Simulation summary

BiScAl2O6 [R3], neutral Li interstitial, 40-atom cell by rSCAN (remark: doubtful: the moment doesn't fit the electron count, so bands are partly filled on this k-mesh) -> net spin moment of the cell 0.718 μB, largest spin moment on one atom 0.103 μB
TaNbMoCo9 [R3m, rhombohedral] by TPSS -> theoretical band gap 0.00 eV
CaF2-type platinum dialuminide, neutral O interstitial defect (O_i), 24-atom cell, Pt-rich by PBE (remark: doubtful: it includes the strain energy of another functional's geometry) -> formation energy -1.14 eV
ZnGa2S4 [I-42m], (101) surface, 4.6 Å film by HSE06+D4 -> theoretical smallest direct gap 3.158 eV
Li6AgZn [R-3m, rhombohedral], (10-10)-oriented surface, 5.2 Å film by PET-OMat-S (machine-learned potential) -> surface energy 0.53 J/m2
Li2Mg2AsP [P-4m2, tetragonal] by PBEsol (remark: doubtful) -> mean electronic relative permittivity 7.445, long-wavelength refractive index (mean over directions) 2.729
4H-tin disulfide by HSE06@PBE -> theoretical widest gap near the Fermi level 1.893 eV, theoretical gap between filled and empty levels 1.893 eV; vs experimental value: band gap = 2.22 eV (4-layer polytype, optical absorption)
NiPdGe2 [Pmn21, orthorhombic] by MACE-MPA-0 (machine-learned potential) -> volume 15.2 Å³/atom
ordered ZrGe0.5Si1.5 [C2/m, monoclinic], (001)-oriented surface, 7.4 Å film by PET-OMat-S (machine-learned potential) -> surface energy 1.37 J/m2
CuZnO2 [P3m1], N substituting for O (site 3 of 6), 1 in 18 by vdW-DF2 (remark: doubtful: it includes the strain energy of another functional's geometry) -> substitution energy 4.04 eV
InGaAlAsSb2 [C222, orthorhombic] by r²SCAN+D3(BJ) (remark: doubtful: it includes the strain energy of another functional's geometry) -> energy of mixing from In2AlAsSb2 and Ga2AlAsSb2 in the F222 structure 10.68 meV/atom
Sb2SeTe2 [R3m], sheet, 2 layers by HSE06 -> theoretical smallest direct gap 0.593 eV; vs experimental value: bulk Sb2SeTe2 (alloy, R-3m): band gap = 0.38 eV (4.2 K, infrared transmission)
W2GeSiO8 [Cmmm, orthorhombic] by PBEsol -> density of states within about 0.4 eV of the Fermi level 0.129 states/eV per atom
PdNiSi2 [P21/m, monoclinic], In substituting for Pd (InPd), 1 in 8 by PBE -> density of states within about 0.4 eV of the Fermi level 0.363 states/eV per atom
Cs4RhCuC4 [P-3m1], (11-20) surface, 11.2 Å film by PET-MAD-S 1.6 (machine-learned potential) -> surface energy 0.24 J/m2
NbWMo [P3m1] by PBE -> density of states within about 0.2 eV of the Fermi level 0.492 states/eV per atom, mean Fermi velocity 7.649 10⁵ m/s
WC-type molybdenum phosphide by LDA -> volume 13.9 Å³/atom; vs experimental value: volume = 14.35 Å³/atom (diffraction)
face-centered cubic ruthenium, neutral interstitial Ru (Ru_i), 27-atom cell, from the pure elements by EAM (force field) -> formation energy 4.29 eV
K4AgAuBi2 [C2/m, monoclinic] by r2SCAN (remark: doubtful: it includes the strain energy of another functional's geometry) -> formation energy -0.47 eV/atom
TiVCN [P4/mmm, tetragonal], (110)-oriented surface, 6.2 Å film by r²SCAN+rVV10 -> density of states within about 0.2 eV of the Fermi level 0.645 states/eV per atom
ordered HgSe0.75S0.25 [P-43m, cubic] by PBEsol -> theoretical band gap 0.00 eV
PI3 (phosphorus triiodide) [R-3, rhombohedral] by PET-OMAD-S+D3(BJ) (machine-learned potential) -> volume 30.9 Å³/atom
AlInO3 [P63/mmc, hexagonal], (10-10)-oriented surface, 11.3 Å film by PBE -> theoretical band gap 1.35 eV
WSiC2 [P3m1, trigonal], Fe substituting for W (FeW), 25% Fe by LDA -> density of states within about 0.4 eV of the Fermi level 0.369 states/eV per atom, spin polarisation near the Fermi level -14.56 %, net spin moment of the cell 1.495 μB, largest spin moment on one atom 1.451 μB